1. AgPS (Pnma): PET-OMat-S (machine-learned potential) (remark: without LO-TO splitting) highest Γ-point phonon frequency 495 cm-1
2. SnIrMnTi (F-43m, cubic): r2SCAN+rVV10 directionally averaged hole effective mass (harmonic mean) 0.357 m0
3. ZnCd2BeSe4 (R3m, rhombohedral): DFT (r2SCAN) ρ 5.262 g/cm3, average distance from each atom to its closest neighbor 2.445 Å, unit-cell edge length a 4.063 Å, length of lattice vector c 40.73 Å, mean first-shell distance at the Se site 2.495 Å
4. B4N2PAs (R3m), -1.5% uniaxial strain along [0001]: GFN1-xTB (tight binding) energy relative to the unstrained structure 3.522 meV atom⁻¹, σ (uniaxial, tension positive) -8.144 GPa
5. Al2Ru (I4/mmm, tetragonal), under uniaxial strain of +1.5% in the [001] direction: DFT (PBEsol) min. optical phonon freq. at Γ (imag. as negative) 245.0 cm-1
6. Ga7NP6 (I-4m2, tetragonal): DD-r2SCANH+SOC calculated E_g 1.73 eV
7. Pt2Se3Te (P3m1, trigonal), P = 1 GPa: rVV10 min. optical phonon freq. at Γ (imag. as negative) 37.34 cm-1
8. C15 NbCr2 (Fd-3m): hybrid DFT (HSE06) calculated E_g 0.00 eV
9. Bi2Mn2Ca (I4/mmm, tetragonal), P = 0.5 GPa: optB86b-vdW DOS near E_F (about ±0.2 eV) 0.303 states/eV per atom, max. atomic spin moment m_s 3.558 μB; vs measured: Bi2Mn2Ca (trigonal CaAl2Si2-type, P-3m1) at ambient pressure: ordered moment 3.85 μB (for Mn, neutron diffraction)
10. CuAuZr4 (I422, tetragonal): MACE-MPA-0 (machine-learned potential) cell volume per atom 20.5 Å³/atom
11. CdScLaLi (F-43m, cubic): DFT (PBEsol) DOS near E_F (about ±0.2 eV) 1.469 states/eV per atom, average band velocity magnitude at E_F 2.102 10⁵ m/s, Hill shear modulus 16.36 GPa, polycrystalline Young's modulus (Hill) 43.88 GPa, elastic constant C11 55.36 GPa, elastic constant C12 41.46 GPa
12. Mo4GeSi7 (Pmm2): DFT (PBEsol) (remark: without LO-TO splitting) highest Γ-point phonon frequency 448 cm-1
13. Bi2Sn2Ca3Ba (Fmmm, orthorhombic): r2SCAN+SOC (remark: doubtful: it includes the strain energy of another functional's geometry) heat of formation -0.71 eV per atom
14. PbSnZnBeAs4 (I-4, tetragonal): HISS cell volume per atom 23.9 Å³/atom
15. InScCO (R-3m, rhombohedral): MS0 calculated E_g 0.21 eV
16. SnIn2TeO8 (Cmmm, orthorhombic), P = 2 GPa: mBJ calculated E_g 2.75 eV
17. FeGe2 (I4/mcm, tetragonal): HSEsol magnetic moment 0.68 μB/atom
18. Ag3Al (Imm2): hybrid DFT (HSE06) calculated E_g 0.00 eV
19. Al4CuRh (P3m1, trigonal): PET-OMAD-S (machine-learned potential) heat of formation -0.14 eV per atom
20. TiNi2Si2 (I4/mmm): N12 DOS near E_F (about ±0.2 eV) 0.742 states/eV per atom
21. ZrSiN2O (Cc, monoclinic): DFT (r2SCAN) ρ 3.526 g/cm3, average distance from each atom to its closest neighbor 1.727 Å, unit-cell edge length a 10.10 Å, b 5.701 Å, length of lattice vector c 5.346 Å, lattice parameter β (conventional cell) 91.12 degrees
22. B5N3PAs (Imm2, orthorhombic), P = 8 GPa: DFT (r2SCAN) calculated E_g 0.62 eV
23. NiTi (Pnma, orthorhombic): optB88-vdW cell volume per atom 13.6 Å³/atom; vs measured: NiTi (P21/m): volume 13.69 Å³/atom (diffraction)
24. Ga3Ir4Si (P4/mmm, tetragonal): DFT (PBEsol) DOS near E_F (about ±0.2 eV) 0.303 states/eV per atom, Hill shear modulus 47.66 GPa, polycrystalline Young's modulus (Hill) 134.2 GPa, elastic constant C11 447.7 GPa, elastic constant C12 106.2 GPa, elastic constant C13 190.2 GPa
25. SnSi5C6 (P3m1): DFT-LDA calculated lowest direct bandgap 2.469 eV
26. WZrTa2Ge2 (I4mm), on the lattice of HfZrTa2Ge2: DFT (PBEsol) (remark: without LO-TO splitting) highest Γ-point phonon frequency 249 cm-1
27. CdZn5S6 (P-4m2): DFT (PBEsol) min. optical phonon freq. at Γ (imag. as negative) 47.44 cm-1, average lattice thermal conductivity at 300 K 14.75 W/m-K, phonon thermal conductivity perpendicular to the c-axis at 300 K 16.60 W/m-K, lattice contribution to the c-axis thermal conductivity at 300 K 11.04 W/m-K, average κ_L at 300 K (isotopically pure) 15.86 W/m-K
28. Ta6As5P (P-62m, hexagonal): DFT (PBEsol) calculated E_g 0.00 eV
29. Y3MgC (Pm-3m, cubic), under uniaxial strain of +3% in the [110] direction: SevenNet-0 (machine-learned potential) cell volume per atom 25.0 Å³/atom
30. AlS (R-3m, rhombohedral): PET-OMAD-S+D3(BJ) (machine-learned potential) cell volume per atom 20.5 Å³/atom
31. Zn2SeTe (R3m): hybrid DFT (HSE06) calculated lowest direct bandgap 1.401 eV; vs measured: ZnSe0.5Te0.5 (alloy, F-43m): band gap 2.12 eV
32. MgCa2O3 (P-3m1, trigonal): RPA@r2SCAN heat of formation -3.10 eV per atom